DFT results

Calculations on Ga2PSb in #31 with SCAN (remark: doubtful: it includes the strain energy of another functional's geometry) yield an E_form of -0.24 eV atom⁻¹. Calculations on Ga8N3P3Sb2 in #8 with hybrid DFT (HSE06) yield an E_form of -0.11 eV atom⁻¹. Calculations on RbKN4 (010) in #12 (d_slab = 6.7 Å) with hybrid DFT (HSE06) yield a work function φ of 1.13 eV. With DFT (r2SCAN), we obtain for a neutral calcium vacancy (V_Ca) (14-fold site) in Ca3Ni2Ga3 in #2 (32-atom host supercell, chemical potentials taken from the elemental phases) an energy of formation of 2.22 eV. Calculations on Cu2CoBr4 in I-42m with DFT-PBEsol yield a mean atomic volume of 23.9 Å³ per atom. Calculations on Ru substituting for Rh in Rh2Cu2Zn3 in R-3m (12.5% Ru) with hybrid DFT (HSE06) yield a density of states N(E) averaged over approximately EF ± 0.4 eV of 0.372 states/eV per atom. With DFT (r2SCAN), we obtain for Ru2Ni3Cu2 in R3m (remark: doubtful) a net spin moment of 0.31 μ_B/atom. Calculations on In2AlN3 (100) in #119 (d_slab = 6.7 Å) with DFT (r2SCAN) yield an electron affinity of 4.44 eV. With OFR2, we obtain for PtAgCu3 in #107 a density of states N(E) averaged over approximately EF ± 0.4 eV of 0.368 states/eV per atom. With PBEsol+SOC, we obtain for PaCl4 in #141 (remark: doubtful) a largest local magnetic moment (spin contribution) of 0.493 Bohr magnetons and a max. abs. orbital moment on a single atom of 1.054 Bohr magnetons. Calculations on GaS in R-3m with vdW-DF-cx yield a computed max. energy gap near EF of 1.532 eV and a computed gap between the highest occupied and lowest unoccupied levels of 1.532 eV. In the lab, GaS (3-layer polytype, R-3m) shows a band gap of 2.55 eV (film, room-temperature photoluminescence). Calculations on CsFe2Se3 in #63 with HISS yield a net spin moment of 1.04 μ_B/atom. Calculations on CaSn3GeO9 in #5 with MACE-MPA-0 (machine-learned potential) yield an aggregate shear-wave velocity VS of 2.244 km s⁻¹ and a Debye temperature from elastic wave velocities of 307.1 K. Calculations on Mn3P (001) in #63 (d_slab = 6.9 Å) with DFT (r2SCAN) (remark: not the ground state) yield a density of states N(E) averaged over approximately EF ± 0.2 eV of 0.588 states/eV per atom, a near-EF spin polarization of -24.27 % and a largest local magnetic moment (spin contribution) of 4.059 Bohr magnetons. With hybrid DFT (HSE06), we obtain for CaMgAgGa (110) in #216 (d_slab = 4.9 Å) a density of states N(E) averaged over approximately EF ± 0.2 eV of 0.326 states/eV per atom. Calculations on a neutral S-on-Se antisite (site 3 of 3) in HfZrSSe3 in P-3m1 (48-atom cell, from the pure elements) with r²SCAN+rVV10+SOC (remark: doubtful: it includes the strain energy of another functional's geometry) yield an energy of formation of -0.47 eV.